First-principles data

Q: What does r2SCAN+rVV10 give for Cr3S4-type Co3Se4?
A: The magnetic moment is 0.0 μB per atom.

Task: estimate the hybrid DFT (HSE06) result for GeSiTe3 [P-31m, no. 162].
Answer: calculated VBM–CBM gap 0.0 eV

Q: What does DFT (r2SCAN) give for Fe6Zn [R-3m, no. 166]?
A: The modulus of rigidity is 64 GPa and the Young modulus is 170 GPa.

Task: estimate the derived from ABINIT (r2SCAN) and from the RPA on formation and cohesion (on r2SCAN's orbitals) result for V4Zn [I4/mmm].
Answer: random-phase approximation energy of formation relative to the DFT value 0.085 eV/atom

Task: estimate the DFT (r2SCAN) result for HoFeB4 [Pbam, no. 55].
Answer: mass per unit volume 7.74 g/cm^3, decomposition energy ΔE_d (compound minus competing phases) -40 meV atom⁻¹ and DOS at the Fermi level 0.20 per eV per atom

Task: estimate the DFT (r2SCAN) result for Sc3NiC4 [Immm].
Answer: mean atomic volume 11 Å^3/atom

Task: estimate the DFT (r2SCAN) result for Ca3AlAs3 [Pnma].
Answer: ΔH_f -1.3 eV/atom

Task: estimate the DFT (r2SCAN) result for Fe7Ni5 [P4/mmm, no. 123].
Answer: incompressibility 185 GPa

Q: What does r2SCAN+U give for ScCrO3 [Pnma]?
A: The incompressibility is 217 GPa.

Q: What does DFT (r2SCAN) give for SrCa(CO3)2 [Pmc2_1, no. 26]?
A: The ΔH_f is -2.4 eV/atom.

Task: estimate the DFT (r2SCAN) result for Mo2Ga2C [P63/mmc].
Answer: magnetic moment 0.0 μB per atom

Q: What does r2SCAN+rVV10 give for wurtzite HgSe?
A: The modulus of rigidity is 12 GPa and the Young modulus is 34 GPa.
In the lab, HgSe (F-43m) shows a shear modulus of 14.8 GPa (isotropic average of measured elastic constants).